DFT results

Calculations on WOBr4 in I4 (-2.25% biaxial strain in the (001) plane) with HSE yield a calculated band gap E_g of 1.73 eV.
Calculations on tetragonal SiS2 in I-42d (applied [110]–[001] shear of +3.6%) with HSE06+BSE yield a binding energy of the lowest Q = 0 exciton of 0.334 eV, an optical gap (lowest bright exciton) of 4.066 eV and an index of refraction at 589 nm (excitons included) of 2.488.
Calculations on monoclinic Y2O3 (P = 5 GPa) with r²SCAN yield an absorption edge at α = 10 μm⁻¹ of 5.574 eV, a reflectance at 589 nm of 11.85 %, an index of refraction at 589 nm of 2.050, an imaginary part of the refractive index at 589 nm of 0.000, an index of refraction at 193 nm of 2.657 and an imaginary part of the refractive index at 193 nm of 0.533. When Y2O3 (B-type, C2/m) at ambient pressure is measured, the refractive index is 1.97 (at 589 nm, only one index listed).
Calculations on Ti2Si2WC5 in P3m1 with vdW-DF3-opt1 yield an electronic density of states near the Fermi level (within about 0.2 eV) of 0.389 states/eV per atom.
Calculations on CaAg2Ge2 in I4/mmm (+4.5% (001) biaxial strain) with TM yield a mean atomic volume of 20.6 Å3/atom. In experiments on unstrained CaAg2Ge2 (I4/mmm), the volume is 20.49 Å³/atom (diffraction).
With HSE, we obtain for NiVO4 in Imma (+2.4% biaxial strain in the (001) plane) a maximum atom-resolved spin moment of 0.969 μ_B.
With vdW-DF-cx, we obtain for Ti6RuTeSe in P-6 (remark: doubtful: it includes the strain energy of another functional's geometry) a formation energy from the elements of -0.56 eV per atom.
Calculations on HfTi3WC5 in R3m with r²SCAN yield a mean atomic volume of 10.7 Å3/atom.